Simulation summary

PBE+D3 run on InGaS₂ (P6₃mc, no. 186) finished: elastic constant C13 = 12.98 GPa, elastic constant C33 = 60.18 GPa, elastic constant C44 = 12.66 GPa
DFT (r2SCAN) run on TiAlC2 (P4/mmm) finished: elastic constant C13 = 139.1 GPa, elastic constant C33 = 377.3 GPa, elastic constant C44 = 103.0 GPa, Poisson's ratio (Hill average) = 0.277, longitudinal speed of sound in a polycrystal = 9.686 km/s, transverse speed of sound in a polycrystal = 5.381 km/s
DFT (PBEsol) run on CaZnO₂ (P6̄m2, no. 187) finished: elastic constant C13 = 68.87 GPa, elastic constant C33 = 217.6 GPa, elastic constant C44 = 62.78 GPa, Poisson's ratio (Hill average) = 0.356
DFT (PBEsol) run on Al3As2Sb (I-4m2) finished: elastic constant C13 = 49.11 GPa, elastic constant C33 = 95.03 GPa, elastic constant C44 = 44.59 GPa, Poisson's ratio (Hill average) = 0.272, Vickers hardness (empirical estimate) = 5.276 GPa, longitudinal speed of sound in a polycrystal = 5.340 km/s
PBE+D3(BJ) run on In₂SeS (P6̄m2, no. 187) finished: elastic constant C13 = 12.48 GPa, elastic constant C33 = 36.43 GPa, elastic constant C44 = 10.74 GPa
rVV10 run on MoSeTe (P-6m2) finished: elastic constant C13 = 14.51 GPa, elastic constant C33 = 53.27 GPa, elastic constant C44 = 15.07 GPa, Poisson's ratio (Hill average) = 0.236
PW91 run on GaBP₂ (P3m1, no. 156) finished: elastic constant C13 = 39.64 GPa, elastic constant C33 = 293.1 GPa, elastic constant C44 = 62.55 GPa
PBE+D3(BJ) run on CdI2-type PtSe₂ finished: elastic constant C13 = 43.45 GPa, elastic constant C33 = 63.39 GPa, elastic constant C44 = 45.98 GPa, Poisson's ratio (Hill average) = 0.242; vs measured: PtSe2 (layered, P-3m1): C33 31.8 GPa (film, low-frequency Raman and coherent phonon spectroscopy)
DFT (PBE) run on SnGeS₂ (R3m, no. 160) finished: elastic constant C13 = 24.89 GPa, elastic constant C33 = 34.74 GPa, elastic constant C44 = 25.83 GPa, Poisson's ratio (Hill average) = 0.259, longitudinal speed of sound in a polycrystal = 3.737 km/s, transverse speed of sound in a polycrystal = 2.131 km/s
DFT (LDA) run on Li5AlN2Te (P4/mmm) finished: elastic constant C13 = 21.38 GPa, elastic constant C33 = 169.8 GPa, elastic constant C44 = 18.17 GPa
DFT (LDA) run on Sc₂Se₃ (R3̄m, no. 166) finished: elastic constant C13 = 13.73 GPa, elastic constant C33 = 50.23 GPa, elastic constant C44 = 11.51 GPa, Poisson's ratio (Hill average) = 0.251
DFT (LDA) run on PtNiTe2 (R3m) finished: elastic constant C13 = 52.14 GPa, elastic constant C33 = 75.16 GPa, elastic constant C44 = 28.65 GPa